We ran r2SCAN meta-GGA on FeGa<sub>2</sub>Sc<sub>6</sub> [#189] and found that its site moments (Fe) is -2.18 μB and its site moments (Ga) is -0.06 μB.

When Al<sub>2</sub>Fe<sub>2</sub>IrRuTi<sub>2</sub> [#115] is calculated with r2SCAN meta-GGA, the site moments (Ir) is 0.03 μB.

We ran r2SCAN meta-GGA on Co<sub>14</sub>FeZn [#38] and found that its site moments (Fe) is 2.95 μB and its site moments (Zn) is -0.06 μB.

We ran r2SCAN meta-GGA on Fe<sub>6</sub>Ir<sub>3</sub>Rh [#11] and found that its site moments (Rh) is 1.11 μB.

We ran r2SCAN meta-GGA on Mn<sub>3</sub>Rh<sub>4</sub>Si [#139] and found that its site moments (Rh) is 0.48 μB and its site moments (Si) is -0.05 μB.

When Ni2Pt8Zn [C2/m] is calculated with r2SCAN meta-GGA, the site moments (Ni) is 1.07 μB.

We ran r2SCAN+U on Cl<sub>6</sub>Rb<sub>2</sub>U [#12] and found that its site moments (U) is 1.88 μB.

When KTl2TiBr6 [P-1] is calculated with r2SCAN+U+rVV10, the site moments (Ti) is 0.88 μB.

In the lab, AuMnSb (F-43m) shows an ordered moment of 4.2 μB (for Mn). We ran r2SCAN meta-GGA on C1b AuMnSb and found that its site moments (Mn) is 3.88 μB, its site moments (Au) is 0.04 μB and its site moments (Sb) is -0.16 μB.

When BrCl<sub>2</sub>CsEu [#127] is calculated with r2SCAN+rVV10, the site moments (Eu) is 6.85 μB.

We ran r2SCAN+U+rVV10 on C12H24Ca2CoN6O24 [P-1] and found that its site moments (Co) is 2.63 μB.

We ran r2SCAN+rVV10 on C14H32B2MnO18 [P-1] and found that its site moments (Mn) is 4.23 μB.